## barium silver indium selenide (BaAgInSe3) [Cmcm]
r2SCAN+rVV10 results
heat of formation: -1.08 eV atom⁻¹

## barium calcium cobalt nitride (BaCaCoN2) [C2/m]
r2SCAN meta-GGA results
ρ_calc: 4.60 g/cm³
ΔE vs. competing phases: 55 meV atom⁻¹
atomization energy per atom: 4.35 eV atom⁻¹

## BaPdPtTlIn [P4/nmm], (104) surface
r2SCAN meta-GGA results
surface formation energy: 0.76 J/m²

## cesium niobium oxide (CsNb3O6) [Cm]
r2SCAN+rVV10 results
ρ_calc: 4.85 g/cm³
ΔE vs. competing phases: 136 meV atom⁻¹
atomization energy per atom: 6.39 eV atom⁻¹

## calcium zinc lead arsenide (CaZnPbAs2) [P-3m1]
rev-vdW-DF2 results
exfoliation energy: 22.4 meV Å⁻²
ionisation energy of a free-standing layer: 3.77 eV
net magnetic moment per unit area of a freestanding monolayer: 0 μB per nm²
calculated monolayer Eg,dir − Eg: 0.00 eV
calculated bulk-to-monolayer band-gap widening: 0.68 eV

## LiSr2TaN3F [Pbca]
r2SCAN meta-GGA results
B0: 86 GPa

## Cu4MoO5 [P-43m]
HSE06 hybrid DFT results
magnetic moment: 0.00 μB/atom

## kagome FeSn [P6/mmm]
r2SCAN meta-GGA results
calculated VBM–CBM gap: 0.00 eV
expt.: band gap 0 eV (metallic, no gap)

## CrSi2-type tantalum digermanide, Ru in dilute solid solution
r2SCAN meta-GGA results
Ta-site substitutional solution enthalpy of Ru: 0.42 eV
enthalpy of solution of Ru substituting for Ta at the solubility limit: 1.23 eV
relaxation volume of Ru on the Ta site: -3.7 Å3
binding energy between a vacancy and substitutional ruthenium on the tantalum site: 0.47 eV

## TaTe2I2 [C2/m]
optB86b-vdW results
heat of formation: -0.29 eV atom⁻¹

## Ta9S [P4/mmm]
r2SCAN+D4 results
ρ_calc: 15.84 g/cm³
ΔE vs. competing phases: 175 meV atom⁻¹
D(EF): 0.94 per eV per atom

## (102) ordered CdTe0.75S0.25 surface [I-42m]
r2SCAN+rVV10 results
E_vac − E_VBM: 5.65 eV

## nickel iridium germanide (NiIrGe2) [P21/m], (10-1)-oriented surface, no spin
r2SCAN+rVV10 results
electron work function: 4.85 eV

## (001) Mg4Ta6Mo6Zn2C9 surface [C2/m]
the study of adsorption in HSE06+D4 (starting from r2SCAN's structures) results
oxygen adsorption energy E_ads at the HSE06-D4 level: -1.05 eV

## ScClF2 [P4/mmm]
HSE06+D3 results
heat of formation: -3.57 eV atom⁻¹

## radium titanium nitride (RaTiN2) [Cmce]
HSE06 hybrid DFT results
calculated VBM–CBM gap: 2.55 eV